| compound | symmetry | system | functional | remark | result | measured |
|---|---|---|---|---|---|---|
| CaGa2 | R-3m | - | AM05 | - | mean density of states in a window of roughly ±0.2 eV centred on E<sub>F</sub> 0.457 states/eV per atom; average electron speed at the Fermi level 7.353 10⁵ m/s | - |
| cubic calcium dichloride (CaCl<sub>2</sub>) | #225 | - | LDA | - | bulk modulus B<sub>0</sub> 50 GPa | - |
| hexagonal La2O2S | P-3m1 | +2.4% biaxial strain in the (0001) plane | LAK | - | calculated bandgap 3.55 eV | - |
| half-Heusler lithium zinc nitride | - | ε<sub>biax</sub> = -1.5% in the (111) plane | PET-OMAD-S+D3(BJ) (machine-learned potential) | - | average lattice thermal conductivity at 300 K 19.96 W m⁻¹ K⁻¹; lattice thermal conductivity perpendicular to the c axis at 300 K 20.79 W m⁻¹ K⁻¹; c-axis κ<sub>lat</sub> at 300 K 18.31 W m⁻¹ K⁻¹; Tr(κ<sub>L</sub>)/3 at 300 K with zero isotopic mass variance 24.26 W m⁻¹ K⁻¹ | - |
| TaZr2C2N | P3m1 | - | PBEsol | - | bulk modulus B<sub>0</sub> 273 GPa | - |
| tetragonal barium trisulfide (BaS<sub>3</sub>) | #113 | - | PET-OMAD-S (machine-learned potential) | - | single-crystal elastic constant C44 26.42 GPa; ν (Hill average) 0.253; speed of sound (longitudinal, polycrystalline) 4.201 km s⁻¹; transverse wave speed c<sub>T</sub> in a polycrystalline solid 2.417 km s⁻¹; Debye temperature derived from elastic moduli 277.7 K | - |
| C15 ZrMo<sub>2</sub> | - | - | PBE | - | formation enthalpy -0.14 eV per atom | formation enthalpy = -17.4 kJ/mol (powder, high-temperature direct synthesis calorimetry) |
| tetragonal ordered Zr<sub>0.5</sub>Ti<sub>0.5</sub>N | #123 | superlattice with 1/1 periodicity | PBE | - | V/N 11.0 A^3/atom | - |
| Ca6AsP2I3 | C2/m | - | PBEsol | - | speed of sound (longitudinal, polycrystalline) 4.260 km s⁻¹; transverse wave speed c<sub>T</sub> in a polycrystalline solid 2.488 km s⁻¹; Debye temperature derived from elastic moduli 267.3 K | - |
| fluorite cadmium(II) fluoride | - | constrained to the CaF<sub>2</sub> lattice | HSE06@PBE | - | calculated bandgap 5.05 eV | unstrained CdF2 (cubic fluorite, Fm-3m): band gap = 8.0 eV |
| hexagonal lanthanum(III) oxide | #164 | 2.5 GPa | PBEsol+D3(BJ) | - | V/N 15.3 A^3/atom | La2O3 (Ia-3) at ambient pressure: volume = 18.62 Å³/atom (diffraction) |
| zincblende cadmium(II) telluride | - | -3% strain along the [111] axis, no transverse cell relaxation | revTPSS | - | orientationally averaged effective hole mass (harmonic average) 0.197 m₀; ΔE vs. the undeformed cell 6.324 meV per atom; stress along the uniaxial loading direction (positive for tension) -1.901 GPa | unstrained CdTe (zincblende, F-43m): hole mass = 0.63 m_e (300 K) |
| hexagonal nickel(II) selenide (NiSe) | #194 | constrained to the NiS lattice | PBEsol | - | total magnetic moment per atom 0.00 μ_B/atom | - |
| delta-titanium dihydride | #225 | - | PBEsol | without LO-TO splitting | highest-frequency Γ mode without LO–TO splitting 1311 1/cm | - |
| tetragonal CaNiBN | #129 | - | MACE-MPA-0 (machine-learned potential) | - | V/N 11.8 A^3/atom | - |
| SrMg2Sb2 | P-3m1 | - | BLYP | - | V/N 31.9 A^3/atom | volume = 29.96 Å³/atom (diffraction) |
| tetragonal BaCu<sub>2</sub>Se<sub>2</sub> | #139 | ε<sub>biax</sub> = -1.5% in the (001) plane | HSEsol | - | calculated bandgap 1.27 eV | unstrained BaCu2Se2 (Pnma): band gap = 1.8 eV (powder, 295 K, diffuse reflectance) |
| HgTe | F-43m | at 8 GPa | HSE06 | - | calculated E<sub>g</sub> (direct) 0.458 eV | HgTe (zincblende, F-43m) at ambient pressure: band gap = 0.0 eV (298 K, zero-gap, direct) |
| AlB2-type HfB2 | P6/mmm | at 2.5 GPa | PBE | - | bulk resistivity × MFP, c direction 22.62 10⁻¹⁶ Ω m² | - |
| hcp titanium | - | 5 GPa | GFN1-xTB (tight binding) | without LO-TO splitting | highest-frequency Γ mode without LO–TO splitting 318 1/cm | - |
| antifluorite disodium selenide | - | ε<sub>biax</sub> = +3% in the (001) plane | HSE06@PBE | - | calculated E<sub>g</sub> (direct) 2.744 eV | - |
| hexagonal tungsten monocarbide | #187 | uniaxial [0001] strain of -1.2% | r2SCAN | - | e-ph resistivity at 300 K (I ∥ ab) 11.31 μΩ cm; phonon contribution to the c-axis resistivity at 300 K 14.11 μΩ cm; λ<sub>e</sub>-ph 0.156; electron mean free path λ (300 K) 24.80 nm | unstrained WC (P-6m2): resistivity = 19.2 μΩ cm (printed as conductivity) |
| trigonal BeZnS<sub>2</sub> | #156 | ε<sub>biax</sub> = +1.5% in the (0001) plane | HSE06@PBE | - | calculated E<sub>g</sub> (direct) 4.487 eV | - |
| cubic ordered Nb<sub>0.5</sub>Ta<sub>0.5</sub>Mo | #225 | constrained to the NbWMo<sub>2</sub> lattice | revPBE | - | mean density of states in a window of roughly ±0.2 eV centred on E<sub>F</sub> 0.567 states/eV per atom | - |
| rhombohedral sodium indate (NaInO<sub>2</sub>) | #166 | ε<sub>biax</sub> = +3.6% in the (0001) plane | PBEsol | - | (0001) out-of-plane strain -2.272 % | - |
| rocksalt lutetium monosulfide | #225 | - | PBEsol | doubtful | room-temperature resistivity 20.9 μΩ cm | - |
| tetragonal BNO<sub>4</sub> | #82 | - | HSE06@PBE | - | calculated E<sub>g</sub> (direct) 9.108 eV | - |
| cubic CuRh<sub>3</sub> | #221 | - | PBEsol | - | formation enthalpy 0.12 eV per atom | - |
| IrRhCu2 | P3m1 | - | PBEsol | - | bulk modulus B<sub>0</sub> 239 GPa | - |
| Hg2SeTe | R3m | - | PET-OMAD-S (machine-learned potential) | without LO-TO splitting | highest-frequency Γ mode without LO–TO splitting 159 1/cm | - |
| trigonal TiSiC<sub>2</sub> | #156 | - | LDA | - | calculated bandgap 1.00 eV | - |
| rock-salt InN | Fm-3m | - | PBE | doubtful: the gap is so narrow that the bands may be crossed or inverted | calculated bandgap 0.02 eV | InN (phase not stated): band gap = 0.7 eV (typical value) |